DFT results

## CaTa4O10 [P1]
r²SCAN results
lattice thermal conductivity along a at 300 K by the Boltzmann equation in r2SCAN: 4.78 W/(m K)
lattice thermal conductivity along b at 300 K by the Boltzmann equation in r2SCAN: 4.61 W/(m K)
lattice thermal conductivity along c at 300 K by the Boltzmann equation in r2SCAN: 4.41 W/(m K)
free path beyond which half of the heat is carried at 300 K by the Boltzmann equation in r2SCAN: 40.6 nm
mean lattice thermal conductivity with one isotope of each element at 300 K by the Boltzmann equation in r2SCAN: 4.48 W/(m K)
share of the heat-carrying phonons' scattering that is by four-phonon collisions at 300 K by the Boltzmann equation in r2SCAN: 7.7 %

## SmThN2 [R-3m]
PBEsol results
remark: 4f moments left out
net magnetic moment: 0.00 μB per atom

## Y4BiTe3 [I4/mmm]
r2SCAN+D4, for the best-conducting or the mean polarisation results
remark: above a zero of ε1 at 1.68 eV that is too damped to count
energy of the lowest plasmon for the best-conducting or the mean polarisation: 15.67 eV

## ordered MgTe0.25Se0.75 [R3m]
derived from AMSET without the carriers' screening of phonons (r2SCAN's bands fitted to HSE06's, with spin-orbit coupling), and from the phonons' Boltzmann equation (r2SCAN+rVV10) results
peak figure of merit with electrons at 900 K for the lattice scaled from 300 K: 0.108

## YTiNbO6 [P2_1/c]
HSE06 results
volume: 11.7 Å³ per atom

## LiCaP [Pnma]
r2SCAN+U results
share of the heat-carrying phonons' scattering that is by four-phonon collisions at 300 K by the Boltzmann equation in r2SCAN+U: 6.0 %

## Ta2Pd3Se8 [Pbam]
r2SCAN+rVV10 results
lattice thermal conductivity along a at 300 K by the Boltzmann equation in r2SCAN: 2.84 W/(m K)
lattice thermal conductivity along b at 300 K by the Boltzmann equation in r2SCAN: 2.15 W/(m K)
lattice thermal conductivity along c at 300 K by the Boltzmann equation in r2SCAN: 20.66 W/(m K)
free path beyond which half of the heat is carried at 300 K by the Boltzmann equation in r2SCAN: 85.1 nm
mean lattice thermal conductivity with one isotope of each element at 300 K by the Boltzmann equation in r2SCAN: 8.85 W/(m K)
share of the heat-carrying phonons' scattering that is by four-phonon collisions at 300 K by the Boltzmann equation in r2SCAN: 7.0 %

## cubic NiO
r2SCAN+U, at 300 K with vibrations results
volume at 300 K with vibrations by r2SCAN+U: 9.27 Å³ per atom
experiment: volume 9.11 Å³/atom (diffraction)

## chalcopyrite BeSnP2
r2SCAN with independent particles and HSE06's gap, where absorption reaches 1 per μm results
remark: by direct transitions alone, 0.98 eV above the indirect gap
photon energy at which absorption reaches 1 per μm: 2.61 eV

## KCd4As3 [R-3m]
r2SCAN+rVV10 results
net magnetic moment: 0.00 μB per atom

## Sr2Sc2O5 [Ima2]
HSE06 results
formation energy: -3.30 eV per atom

## ScZr5N4 [C2/m], (401) surface
r²SCAN results
surface energy: 1.99 J/m²

## Li3Zn2F7 [Cmc2_1]
r²SCAN results
volume: 10.1 Å³ per atom

## Li5NCl2 [R-3m]
the Bethe-Salpeter equation for an X-ray absorption spectrum (on r2SCAN's bands) results
cross-section at the first peak of the N K edge by the Bethe-Salpeter equation: 2.90 Mb

## Ca2Ge3O8 [C2/m]
HSE06 results
theoretical least direct gap: 5.38 eV

## Y2In3 [Fdd2]
r²SCAN results
density: 6.63 g/cm³
energy above competing phases: 19 meV/atom
cohesive energy: 3.69 eV/atom
states at Fermi level: 0.67 per eV per atom